inverse spinel nickel ferrite (Imma) by r²SCAN+U => V/N 10.4 Å3/atom
monoclinic Hg1 Nb2 O6 (C2/m) by AFQMC on cohesion (against r²SCAN) => cohesive energy correction ΔE_coh from AFQMC 0.05 eV/atom
V2GaN (P63/mmc) by DFT (PBEsol) => shear modulus 113 GPa, elastic modulus (E) 283 GPa
Sc2FeSi2 (C2/m), (20-1) surface by DFT (r2SCAN) => specific surface energy 1.28 J m-2
rhombohedral F6 Ir1 Mg1 (R-3) by DFT (r2SCAN) => calculated energy gap 0.48 eV
NbNiSi (Pnma) by DFT (r2SCAN) => shear modulus 105 GPa, elastic modulus (E) 272 GPa
orthorhombic iron(II) disulfide by DFT (r2SCAN) => V/N 13.5 Å3/atom [lab value: volume 13.61 Å³/atom (diffraction)]
orthorhombic Au1 In1 Se2 (Fdd2) by hybrid DFT (HSE06) => E_form -0.40 eV/atom